Simulation summary

Experiment gives Ru2Si2U (I4/mmm) a = 4.124, c = 9.582 Å (body-centred tetragonal, 4.2 K, quoted earlier experiment). HSE06+D3 gives Ru₂Si₂U (space group I4/mmm, #139) a lattice constant a of 4.104 Å and a lattice constant c of 9.369 Å.
DD-r2SCANH with spin-orbit coupling gives Ag₇AsS₆ (space group P2₁3, #198) (geometry: r2SCAN) a calculated least direct gap of 1.54 eV.
Experimentally, Br3CsMn (P63/mmc) has an ordered moment of 3.3 μB (for Mn, neutron diffraction). r2SCAN+D3 predicts that Br₃CsMn (space group P6₃/mmc, #194) has a spin moment of Mn of 4.47 μB.
Experimentally, CeO2 (Fm-3m) has a = 5.409 Å (polycrystal, Powder X-ray diffraction). HSE gives ceria (CeO₂) a lattice constant a of 5.394 Å.